Calculated properties

Crystal & Symmetry & System & Theory & Remark & V/N [A^3/atom] & experiment \\
\hline
CoNiSi4 & P4/mmm & +0.5% biaxial strain in the (001) plane & PBE & - & 13.1 & - \\
InCl & Cmcm & +2.4% uniaxial strain along [010] & PET-OMAD-S (machine-learned potential) & - & 28.0 & unstrained InCl (P213): volume 29.56 Å³/atom (diffraction) \\
hexagonal-diamond Ge & P63/mmc & -0.75% biaxial strain in the (0001) plane & PBE & - & 23.8 & unstrained Ge (Fd-3m): volume 22.63 Å³/atom (diffraction) \\
monoclinic Zr2V2WMo & C2/m, monoclinic & - & PBE & - & 17.5 & - \\
monoclinic Hf3TiO8 & P2/m, monoclinic & (100) in-plane biaxial strain of +0.5% & MACE-MPA-0 (machine-learned potential) & - & 12.3 & - \\
cubic aluminum nitride (AlN) & Fm-3m, cubic & - & r2SCAN & - & 8.2 & AlN (P63mc): volume 10.43 Å³/atom (diffraction) \\
half-Heusler TiCoAs & - & - & PBEsol & - & 14.2 & - \\
TaWS2Se2 & P3m1 & +1.5% biaxial strain in the (0001) plane & PBE+D3(BJ) & - & 19.8 & - \\
MnP-type iron arsenide & Pnma, orthorhombic & (010) in-plane biaxial strain of +1.2% & MACE-MPA-0 (machine-learned potential) & - & 13.3 & unstrained FeAs (Pnma): volume 13.81 Å³/atom (diffraction) \\
triclinic Y4MnCuTi2O12 & P-1, triclinic & (001) in-plane biaxial strain of -4.5% & PBE & - & 11.2 & - \\
AuBi4 & Ccce & - & PET-MAD-S 1.6 (machine-learned potential) & - & 29.9 & - \\
monoclinic WMo3S6Se2 & Cm, monoclinic & (100) in-plane biaxial strain of +3% & PET-OMAD-S+D3(BJ) (machine-learned potential) & - & 17.7 & - \\
SiGeO4 & P1 & - & PBEsol & - & 15.8 & - \\
trigonal Sn3Ge3Si2 & P3m1, trigonal & at 1.5 GPa & PBEsol & - & 25.5 & - \\
monoclinic Hf5N5O2 & C2/m, monoclinic & uniaxial strain ∥ [010]: -1.5% & r2SCAN & - & 11.4 & - \\
rock-salt SnSe & Fm-3m & +0.75% uniaxial strain along [001] & PBE & - & 27.9 & unstrained SnSe (Fm-3m): volume 27.27 Å³/atom (diffraction) \\
tetragonal TiVO4 & I-4m2, tetragonal & uniaxial strain ∥ [001]: +1.2% & PET-OMat-S (machine-learned potential) & - & 11.7 & - \\
TaW3S8 & Imm2 & - & rev-vdW-DF2 & - & 18.2 & - \\
trigonal In3GaAl2P6 & P3m1, trigonal & - & PBEsol & - & 22.8 & - \\
cubic Li2TaNbO6 & Fm-3m, cubic & - & MACE-MPA-0 (machine-learned potential) & - & 12.6 & - \\
Mg2Cd3Co3O8 & Pm & - & PBEsol & not the ground state & 13.0 & - \\
TiPtS2Se2 & P-3m1 & +1% biaxial strain in the (0001) plane & GFN1-xTB (tight binding) & doubtful: it relaxed to a cell whose proportions differ from the given one's by over 8% & 18.0 & - \\
rock salt hafnium nitride & Fm-3m, cubic & - & MS2 & - & 11.4 & volume 11.53 Å³/atom (diffraction) \\
monoclinic Sn4STe3 & Pm, monoclinic & - & PBEsol & - & 29.5 & - \\